First-principles data

Crystal	Space group	observed	Theory	Static dielectric constant ε_0
HfTiO4	P2/c	HfTiO4 (alloy, Pbcn): static permittivity = 33 (293 K, dielectric measurement at 1 kHz)	GGA-PBE	25.7
cubic AlGa3N4	No. 215	-	GGA-PBE	10.2